Computed values

At the GGA-PBE level, TiNbSi2 in Immm (under biaxial strain of +0.5% in the (001) plane) shows a DOS near EF (about ±0.2 eV) of 0.478 states/eV per atom, an average Fermi velocity of 5.383 10⁵ m/s, a total energy per atom referenced to zero strain of 0.415 meV/atom and an average in-plane normal stress (+ tensile, − compressive) of 0.885 GPa.
At the GGA-PBE level, HfCrFe2 in P4/mmm (uniaxially strained by -1.2% along [001]) shows a DOS near EF (about ±0.2 eV) of 1.179 states/eV per atom, an average Fermi velocity of 1.957 10⁵ m/s, a total energy per atom referenced to zero strain of 1.719 meV/atom and a uniaxial stress (tension positive) of -2.627 GPa.
At the GGA-PBEsol level, AlWN2 in P-3m1 shows a DOS near EF (about ±0.2 eV) of 0.233 states/eV per atom and an average Fermi velocity of 7.318 10⁵ m/s.
According to WC, SiSn in Pm-3m (remark: doubtful) has a DOS near EF (about ±0.2 eV) of 0.535 states/eV per atom.
According to LAK, NiAu2InSn in P3m1 has a DOS near EF (about ±0.2 eV) of 0.407 states/eV per atom.
According to GFN1-xTB (tight binding), Si5CGe4 in R3m (uniaxial [0001] strain of +2%, laterally clamped) has a DOS near EF (about ±0.2 eV) of 0.069 states/eV per atom, a total energy per atom referenced to zero strain of 4.604 meV/atom and a uniaxial stress (tension positive) of 3.481 GPa.
At the GGA-PBEsol level, MnCoPtNi in Pmm2 (under biaxial strain of +1% in the (100) plane) shows a DOS near EF (about ±0.2 eV) of 1.065 states/eV per atom, an average Fermi velocity of 2.414 10⁵ m/s, a spin polarization around the Fermi energy of -18.44 %, a maximum spin magnetic moment on a single atom of 3.244 μB, a total energy per atom referenced to zero strain of 2.732 meV/atom and an average in-plane normal stress (+ tensile, − compressive) of 4.075 GPa.
According to r2SCAN meta-GGA, BaSb2 in P21/m has a DOS near EF (about ±0.2 eV) of 0.096 states/eV per atom.
According to rSCAN, NbCrN in P4/nmm has a DOS near EF (about ±0.2 eV) of 0.387 states/eV per atom.
At the GGA-PBE level, B1 ScSb shows a DOS near EF (about ±0.2 eV) of 0.184 states/eV per atom, an average Fermi velocity of 6.529 10⁵ m/s, an arithmetic mean of the Voigt and Reuss shear moduli of 35.52 GPa, a VRH-averaged elastic modulus E of 90.35 GPa, an elastic tensor component C11 of 151.0 GPa and an elastic tensor component C12 of 23.54 GPa.
At the vdW-DF-cx level, IrRuNiAl3 in P3m1 shows a DOS near EF (about ±0.2 eV) of 0.410 states/eV per atom.
At the r2SCAN meta-GGA level, V6BC3 in Amm2 shows a DOS near EF (about ±0.2 eV) of 0.483 states/eV per atom.
According to TPSS, B2 TiNi has a DOS near EF (about ±0.2 eV) of 1.372 states/eV per atom and an average Fermi velocity of 3.448 10⁵ m/s.
At the GGA-PBEsol level, L21 LuAu2In ((001) biaxial strain, ε∥ = +3%, ε⊥ = 0) shows a DOS near EF (about ±0.2 eV) of 0.427 states/eV per atom and an average Fermi velocity of 8.891 10⁵ m/s.
According to DFT-LDA, KSnAsCl2 in P-6m2 has a DOS near EF (about ±0.2 eV) of 0.963 states/eV per atom.
According to LAK, rock-salt ZrN in Fm-3m has a DOS near EF (about ±0.2 eV) of 0.337 states/eV per atom, an average Fermi velocity of 10.15 10⁵ m/s, an arithmetic mean of the Voigt and Reuss shear moduli of 148.6 GPa, a VRH-averaged elastic modulus E of 372.2 GPa, an elastic tensor component C11 of 526.6 GPa and an elastic tensor component C12 of 112.8 GPa. As measured, ZrN (Fm-3m) has a shear modulus of 153 GPa (rock salt, average shear modulus), a Young's modulus of 510 GPa (fcc), a C11 of 471 GPa (295 K, neutron scattering) and a C12 of 88 GPa (rock salt).